Simulation summary

1. bismuth orthoniobate (space group Pnna): DFT-r2SCAN energy relative to the P-4m2 structure -278.6 meV/atom
2. carborundum (space group P3m1), +0.75% (0001) biaxial strain: GFN1-xTB (tight binding) theoretical smallest direct gap 2.929 eV; vs observed: unstrained SiC (cubic, F-43m): smallest direct gap 6.0 eV (300 K)
3. carbon (space group R-3m), uniaxial strain ε = +1% along [1-100]: rev-vdW-DF2 lattice constant c 20.56 Å, density 2.193 g/cm³, mean distance to the nearest neighbour 1.426 Å, shortest distance from C to its first shell of neighbours 1.426 Å, longest distance from C to its first shell of neighbours 1.435 Å, mean transverse strain -0.052 %; vs observed: unstrained C (phase not stated): density 3.52 g/cm³ (single crystal, 298 K, listed as crystal)
4. cadmium mercury selenide Cd4HgSe5 (space group Imm2): DFT-r2SCAN volume 29 Å³ per atom
5. cubic strontium dichloride: PW91 volume 29 Å³ per atom; vs observed: volume 28.30 Å³/atom (diffraction)
6. epsilon-FeSi-type nickel monosilicide, uniaxial strain ε = -3% along [111]: MACE-MPA-0 (machine-learned potential) energy relative to the unstrained cell 5.965 meV/atom, uniaxial stress, positive in tension -5.686 GPa
7. cadmium lead selenide CdPbSe2 (space group P4mm), 4 GPa: r2SCAN+rVV10 volume 25 Å³ per atom
8. Re2SSe3 (space group P-6m2): PBE+D3(BJ) density 9.672 g/cm³, mean distance to the nearest neighbour 2.485 Å, lattice constant a 3.167 Å, lattice constant c 25.36 Å, mean distance from the Re site to its 6 nearest neighbours 2.504 Å
9. intermetallic FePtPdNi (space group Pmm2): DFT-PBEsol magnetic moment 1.1 μB per atom
10. indium gallium antimonide InGa3Sb4 (space group Pm): PET-MAD-S 1.6 (machine-learned potential) (remark: without LO-TO splitting) highest zone-center phonon 214 cm⁻¹
11. Li2La2Ti3O10 (space group I4/mmm), at 4 GPa: DFT-PBEsol volume 11 Å³ per atom
12. theta-Ga2Cu, -1.5% (001) biaxial strain: DFT-r2SCAN volume 15 Å³ per atom; vs observed: unstrained Ga2Cu (P4/mmm): volume 15.59 Å³/atom (diffraction)
13. LiCs2SbI6 (space group Fm-3m), -0.75% (001) biaxial strain: DFT-r2SCAN electron effective mass 0.36 electron masses
14. lithium manganese rhodium oxide LiMnRhO4 (space group Imma), uniaxial strain ε = -2% along [100]: DFT-PBEsol lattice constant a 5.602 Å, lattice constant b 6.091 Å, lattice constant c 8.245 Å, density 5.401 g/cm³, mean distance to the nearest neighbour 1.922 Å, shortest distance from Mn to its first shell of neighbours 1.897 Å
15. chromium(III) nitride (space group P6_3/mmc): RPBE volume 8 Å³ per atom; vs observed: CrN (Fm-3m): volume 8.92 Å³/atom (diffraction)
16. VSi3C4 (space group P3m1): PET-OMat-S (machine-learned potential) bulk modulus 200 GPa
17. indium lead telluride InPbTe (space group R-3m): rev-vdW-DF2 density 6.495 g/cm³, mean distance to the nearest neighbour 2.925 Å, lattice constant a 4.541 Å, lattice constant c 38.62 Å, mean distance from the In site to its 4 nearest neighbours 2.925 Å
18. vacancy-ordered double perovskite dipotassium hexabromoplatinate, 2 GPa: DFT (LDA) (remark: doubtful) hole mass (harmonic mean over directions) 0.772 m_e
19. cesium potassium hafnium fluoride CsKHfF6 (space group P3m1): DFT-r2SCAN electron effective mass 0.66 electron masses
20. SrCaAl4Si4 (space group P2/m): MACE-MPA-0 (machine-learned potential) formation energy -0.3 eV per atom
21. sodium iron arsenide (space group P4/nmm), -3% (001) biaxial strain: DFT-PBE strain normal to the (001) plane 3.071 %
22. manganese iron silicide Mn3FeSi4 (space group R3), uniaxial strain ε = -1% along [0001]: MACE-MPA-0 (machine-learned potential) energy relative to the unstrained cell 1.068 meV/atom, uniaxial stress, positive in tension -2.945 GPa
23. La2MoSbSe2 (space group P-4m2), at 3 GPa: DFT-PBE change in volume -4.009 %
24. alpha-plumbous oxide (space group P4/nmm): GW (G0W0 from PBE) theoretical smallest direct gap 2.302 eV; vs observed: smallest direct gap 2.84 eV (300 K, optical absorption)